Calculated properties

RPA@PBEsol predicts that Cu2NiSn (P4/mmm) (remark: doubtful: it includes the strain energy of another functional's geometry) has a formation enthalpy of -0.09 eV atom⁻¹. As measured, Cu2NiSn (alloy, Fm-3m) has a formation enthalpy of -56.39 kJ/mol (298 K, tin solution drop calorimetry).